Computed values

formula  symmetry  system  theory  average volume per atom [Å³ per atom]  experimental value
CuAuCdSiTe4  No. 82  -  optB88-vdW  30.8  -
Hg4Se3Te  R3m  +1.2% biaxial strain in the (11-20) plane  Stillinger-Weber (force field)  29.8  -
BaPdZn2Al  No. 44  at 2 GPa  HSE12s  21.8  -
barium cadmium tantalate (Ba3CdTa2O9)  No. 164  -  HSE06  14.5  -
ordered Rb0.8K0.2H  No. 166  -  LDA  23.7  -
Ga5N4Sb  No. 160  -  r2SCAN+SOC  14.6  -
CoPtF6  R-3  at 3 GPa  SevenNet-0 (machine-learned potential)  12.2  CoPtF6 (R-3) at ambient pressure: volume 12.46 Å³/atom (diffraction)
GaGeP  P3m1  -  r2SCAN  21.1  -
Cs2TaNbO6  No. 44  -  r2SCAN  17.9  -
AgAu  No. 51  -  PBEsol  16.8  -
Mg3Ir2RhIn3  No. 189  -  MS-PBEl  17.5  -
EuAgSeF  No. 129  +2% uniaxial strain along [110]  PBEsol  18.9  unstrained EuAgSeF (P4/nmm): volume 19.89 Å³/atom (293 K, diffraction)
NaLiCuPS4  No. 82  +0.8% biaxial strain in the (001) plane  PBEsol  19.2  -
CdIn2SnO6  No. 146  -1.5% uniaxial strain along [1-100]  SevenNet-0 (machine-learned potential)  13.4  -
Zr3ZnIn2  No. 123  -  r2SCAN+SOC  20.7  -
CoNi2Cu3Zn3Al3  No. 35  -  r2SCAN  12.1  -
SrAl4S7  No. 15  -1% uniaxial strain along [010]  PET-MAD-S 1.6 (machine-learned potential)  24.2  -
In5NP2As2  R3m  -  HSEsol  23.9  -
LaTaNbPt2  No. 119  -  HSE06  21.4  -
Cd5MgS4Te2  P3m1  -  vdW-DF3-opt1  27.4  -
cubic sodium antimonide  -  +2.25% biaxial strain in the (001) plane  PBEsol  26.2  unstrained Na3Sb (P63/mmc): volume 29.48 Å³/atom (diffraction)
W8NbMo  P-1  -  r2SCAN  16.1  -
ZrSnO4  P21/c  -  PBEsol  12.5  -
TiCuGaAl  Pmmm  -  PET-MAD-S 1.6 (machine-learned potential)  14.2  -